Calculated properties

hexagonal TaSe₂ (P6₃/mmc, #194) by PBE+D3(BJ) -> volume 21.4 Å³/atom; vs expt.: volume 21.58 Å³/atom (diffraction)
NiAs-type SnCu by MACE-MPA-0 (machine-learned potential) -> volume 19.4 Å³/atom; vs expt.: volume 19.33 Å³/atom (diffraction)
rhombohedral BiSb₇Te₁₂ (R3m, #160) by PET-OMat-S+D3(BJ) (machine-learned potential) -> volume 32.2 Å³/atom
monoclinic ordered Si₀.₅Sn₀.₃₇₅Ge₀.₁₂₅ (Pm, #6) by PBE -> volume 26.6 Å³/atom
cubic CoRu₃ (Pm3̄m, #221) by PBE -> volume 13.0 Å³/atom
monoclinic InAlAsSb (Pm, #6) by PBE -> volume 29.8 Å³/atom
orthorhombic ZnBi (Pbca, #61) by PET-OMat-S (machine-learned potential) -> volume 28.3 Å³/atom; vs expt.: ZnBi (P63mc): volume 33.44 Å³/atom (diffraction)
monoclinic Ti₂SiTe₆ (C2/m, #12) by PET-OMat-S (machine-learned potential) -> volume 28.8 Å³/atom
monoclinic Mg₃AlCd₃ (Cm, #8) by LDA -> volume 19.7 Å³/atom
MnCu (R-3m) by PET-OMat-S (machine-learned potential) (remark: not the ground state) -> volume 12.1 Å³/atom
Ni3RuGeSi (Pmn21) by MACE-MPA-0 (machine-learned potential) -> volume 12.0 Å³/atom
InSb-I by PBE -> volume 36.6 Å³/atom; vs expt.: volume 34.12 Å³/atom (diffraction)
tetragonal HfNbO₄ (I4̄m2, #119) by PET-OMAD-S (machine-learned potential) -> volume 13.4 Å³/atom
cubic Al₃BN₄ (P4̄3m, #215) by PBE -> volume 9.4 Å³/atom
monoclinic HfSiO₄ (P2, #3) by MACE-MPA-0 (machine-learned potential) -> volume 16.9 Å³/atom; vs expt.: HfSiO4 (I41/amd): volume 10.73 Å³/atom (diffraction)
CdNiSe2 (R3m) by PBE -> volume 24.0 Å³/atom
monoclinic W₃MoS₆Se₂ (Cm, #8) by PBE+D3(BJ) -> volume 17.9 Å³/atom
sinoite (Si₂N₂O) by PET-OMat-S+D3(BJ) (machine-learned potential) -> volume 11.9 Å³/atom; vs expt.: volume 11.70 Å³/atom (diffraction)
LaGaTe3 (P3m1) by PBE+D3(BJ) -> volume 34.5 Å³/atom
Cd2SeTe (P3m1) by r2SCAN -> volume 32.0 Å³/atom
α-CdSO₄ (Pmn2₁, #31) by PET-OMAD-S (machine-learned potential) -> volume 12.3 Å³/atom; vs expt.: volume 12.12 Å³/atom (diffraction)
Sb4Se3S3 (P2/m) by PBE+D3(BJ) -> volume 24.9 Å³/atom
ZrTiO4 (Pmn21) by PBE -> volume 11.9 Å³/atom
rhombohedral CoAg (R3̄m, #166) by MACE-MPA-0 (machine-learned potential) -> volume 14.6 Å³/atom